{"formula": "MgSiO3", "sg": "C2/m", "case": "(100) surface, 6.3 Å film", "xc": "MACE-MPA-0 (machine-learned potential)", "surface energy [J/m²]": 0.19}
{"formula": "wurtzite magnesium sulphide", "sg": "P63mc", "case": "arsenic-on-sulfur substitution, 2.78% As-doped", "xc": "SCAN", "net spin moment of the cell [μB]": 1, "largest spin moment on one atom [μB]": 0.325}
{"formula": "Sc3InN4", "sg": "C2/m", "case": "(010) surface, 4.8 Å film", "xc": "PBE", "work function [eV]": 3.77}
{"formula": "MoSeTe", "sg": "P-6m2", "xc": "LDA", "computed widest gap near the Fermi level [eV]": 0.615, "computed gap between filled and empty levels [eV]": 0.615}
{"formula": "hcp lutecium (0001)", "case": "thickness t = 16.4 Å", "xc": "PBEsol", "remark": "doubtful: it includes the strain energy of another functional's geometry", "surface energy [J/m²]": 1.29}
{"formula": "rutile VO2", "sg": "P42/mnm", "xc": "PBE", "remark": "doubtful: it includes the strain energy of another functional's geometry", "formation energy [eV per atom]": -2.44, "experimental value": "formation enthalpy = -2.46 eV/atom (tetragonal)"}
{"formula": "gamma-indium(II) selenide", "sg": "R3m", "case": "two-dimensional (2D) nanosheet, 3 ML", "xc": "r2SCAN", "electron affinity [eV]": 4.51, "experimental value": "InSe (layered, R3m): electron affinity = 4.45 eV (few layers)"}
{"formula": "Cs3HF2", "sg": "Immm", "xc": "LDA", "remark": "without LO-TO splitting", "highest zone-center phonon [cm⁻¹]": 633}
{"formula": "ordered Si1.5Ge1.5N4", "sg": "C2", "xc": "PBE+D2", "remark": "doubtful: it includes the strain energy of another functional's geometry", "energy of mixing from Ge3N4 and Si3N4 in the I-43d structure [meV/atom]": 1.650}
{"formula": "ordered MoS1.5Se0.5", "sg": "Cm", "case": "two-dimensional (2D) nanosheet, thickness 1 layer", "xc": "rev-vdW-DF2", "electron effective mass [electron masses]": 0.53}
{"formula": "wurtzite magnesium telluride", "sg": "P63mc", "case": "gallium-on-magnesium substitution, sublattice concentration 1/18", "xc": "PBE", "computed widest gap near the Fermi level [eV]": 1.269, "computed gap between filled and empty levels [eV]": 0.000, "experimental value": "undoped MgTe (β, wurtzite, P63mc): band gap = 3.49 eV (direct)"}
{"formula": "GeSiO4", "sg": "Pc", "xc": "PBEsol", "volume [Å³ per atom]": 15.3}
{"formula": "m-zirconium oxide (001)", "case": "thickness t = 8.0 Å", "xc": "PET-OMAD-S+D3(BJ) (machine-learned potential)", "surface energy [J/m²]": 1.91, "experimental value": "ZrO2 (monoclinic, P21/c): mean surface energy = 3.4 J/m² (surface enthalpy, anhydrous surface, averaged over facets, calorimetry on nanoparticles)"}
{"formula": "Fe3Co2NiSn6", "sg": "Cmmm", "xc": "PBE", "magnetic moment [μB per atom]": 0.51}
{"formula": "TaReSi4", "sg": "C2/m", "case": "(100) surface, 7.9 Å film", "xc": "WC", "density of states within about 0.2 eV of the Fermi level [states/eV per atom]": 0.572}
{"formula": "HfSTe", "case": "neutral hafnium vacancy defect in a sheet, +2.4% in-plane biaxial strain, 36-atom supercell", "xc": "PBEsol", "height between the outermost atoms [Å]": 3.353, "mean outward shift of the defect site's first shell of neighbours [Å]": 0.311, "largest shift of a host atom [Å]": 0.311}